| Compound | Space group | System | experiment | Functional | Result |
|---|---|---|---|---|---|
| TlHgCl3 | Pnma | on the r2SCAN+rVV10 structure | band gap = 2.74 eV (single crystal, 292 K, optical absorption edge) | HSE | theoretical bandgap 3.5 eV |
| orthorhombic germanium monosulfide | Pnma | - | electronic permittivity = 14.8 (along c) | LDA | ε∞ 17.5 |
| CsGdHgSe3 | Cmcm | - | volume = 30.58 Å³/atom (153 K, diffraction) | r2SCANh | cell volume per atom 32 Å^3/atom |
| Heusler Co2MnSi | Fm-3m | - | saturation moment per atom = 1.23 μB (L2_1 Heusler) | vdW-DF2 | magnetic moment per atom 1.2 μ_B/atom |
| bixbyite indium oxide | Ia3̄ | - | formation enthalpy = -926 kJ/mol (bixbyite) | PET-MAD (a learned potential that was trained on r2SCAN), at its own relaxed structure and not DFT's | E_f -1.9 eV atom⁻¹ |
| Y-124 (Y124) | - | - | - | r²SCAN | site-resolved spin magnetic moment of Cu 0.48 Bohr magnetons |
| alpha-yttrium trialuminide | - | - | a = 6.299, c = 4.584 Å (hexagonal, low-temperature) | RPBE | unit-cell edge length a 6.341 Å; c-axis length 4.650 Å |
| cobalt monoboride (CoB) | Pnma | - | band gap = 0 eV (a metal, no gap) | r2SCAN0 | theoretical bandgap 0.0 eV |
| B1 hafnium nitride | - | - | Debye temperature = 421 K (B1, calorimetric, computed per mole of metal atoms only, low-temperature specific heat) | B3LYP | TD 490 K |
| rhombohedral Sb2Te3 | R-3m | - | bulk modulus = 36.1 GPa (alpha, rhombohedral, powder, equation of state from earlier experiments) | vdW-DF2, Reuss's bound, as under hydrostatic pressure | incompressibility 18 GPa |
| KZn₄B₃O₉ | P2/c | structure relaxed at the r²SCAN level | - | r2SCAN with spin-orbit coupling | theoretical bandgap 3.4 eV |
| LiSrAl3N4 | P-1 | - | - | optB86b-vdW | E_f -1.3 eV atom⁻¹ |